Calculated properties

PET-OMat-S (machine-learned potential) gives CoPt7 [Fm-3m] a longitudinal speed of sound in a polycrystal of 3.967 km/s, a transverse speed of sound in a polycrystal of 1.798 km/s and an elastic Debye temperature of 243.9 K.

HSE06 gives Nb5Fe [P4/mmm] (+1.6% biaxial strain in the (001) plane) a computed band gap of 0.00 eV.

PBEsol predicts that ordered BaS0.25Se0.75 [R-3m] has a volume of 34.2 Å³ per atom.

HSE12s predicts that MgNi2Al [P4/mmm] has a computed band gap of 0.00 eV.

r2SCAN predicts that ceria (CeO2) [Fm-3m] (+1.5% uniaxial strain along [001], other dimensions held) has a mean distance to the nearest neighbour of 2.365 Å, a shortest distance from Ce to its first shell of neighbours of 2.365 Å and a longest distance from Ce to its first shell of neighbours of 2.365 Å.

HSE06 predicts that Cd2OS [P3m1] (at 0.5 GPa) has a computed band gap of 0.58 eV.

HSE06 predicts that NaLaO2 [R3m] has a computed band gap of 4.95 eV.

PBEsol predicts that Zr3MoSi2 [Cmmm] has a density of states within about 0.2 eV of the Fermi level of 0.685 states/eV per atom, a shear modulus (Hill average) of 60.09 GPa, a Young's modulus (Hill average) of 159.0 GPa, a Poisson's ratio (Hill average) of 0.323, a longitudinal speed of sound in a polycrystal of 5.847 km/s and a transverse speed of sound in a polycrystal of 2.987 km/s.

PBEsol predicts that Pd5PtGe3 [Amm2] has a density of states within about 0.4 eV of the Fermi level of 0.233 states/eV per atom, a shear modulus (Hill average) of 47.11 GPa, a Young's modulus (Hill average) of 130.3 GPa, a highest zone-centre vibration of the computed cell of 243.0 cm⁻¹, an energy of mixing from Pt2Ge and Pd2Ge in the P-62m structure of -15.14 meV/atom and a Poisson's ratio (Hill average) of 0.383.

optPBE-vdW predicts that SrAl2Ga2S7 [P-1] (remark: doubtful: it includes the strain energy of another functional's geometry) has a formation energy of -1.25 eV per atom.

r2SCAN predicts that HfPdCuIn [F-43m] has a lowest optical phonon at the zone centre (negative if imaginary) of 112.2 cm⁻¹.

r2SCAN predicts that AgIrCuAl3 [P2/m] has a density of states within about 0.2 eV of the Fermi level of 0.351 states/eV per atom, a Drude plasma energy (mean over directions) of 6.005 eV and a resistivity times mean free path, ρλ (mean over directions) of 12.31 10⁻¹⁶ Ω m².

PBEsol predicts that In3SbP2As2 [Amm2] (remark: without LO-TO splitting) has a highest zone-center phonon frequency of 291 cm⁻¹.

PBEsol predicts that ZrPt5As [P4/mmm] has a bulk modulus of 213 GPa.

SCAN predicts that L12 AuNi3 has a net magnetic moment of 0.57 μB per atom. When Ni0.75Au0.25 (alloy, Fm-3m) is measured, the saturation moment per atom is 0.32 μB (quenched solid solution, from saturation magnetisation extrapolated to 0 K).

SevenNet-l3i5 (machine-learned potential) gives MoRh2 [Cmcm] a formation energy of -0.22 eV per atom.

PBEsol gives Ba4SbTe2Cl [I4/mmm] a hole mass (harmonic mean over directions) of 0.308 m_e, a shear modulus (Hill average) of 16.61 GPa, a Young's modulus (Hill average) of 41.81 GPa, an elastic constant C11 of 76.12 GPa and an elastic constant C12 of 8.05 GPa.

HISS predicts that Mn3Pt [Pm-3m] has a computed band gap of 0.00 eV. Experiment gives Mn3Pt (cubic L1_2, Pm-3m) a band gap of 0 eV (metallic, no gap).

rev-vdW-DF2 gives BSeF [P3m1] (remark: doubtful) a hole mass (harmonic mean over directions) of 0.338 m_e.

HSE06 predicts that BaSrTe2 [R-3m] has a computed smallest direct gap of 2.953 eV.

PBEsol gives CdZn3S2Se2 [Pm] a transverse speed of sound in a polycrystal of 2.273 km/s and an elastic Debye temperature of 270.5 K.

r2SCAN predicts that BeMg2Zn2Te5 [R3m] has a computed smallest direct gap of 2.170 eV.

HSEsol gives ScAgCd2 [Fm-3m] a lowest optical phonon at the zone centre (negative if imaginary) of 111.1 cm⁻¹.

rVV10 gives TaNbAgCl12 [P1] a computed band gap of 0.00 eV.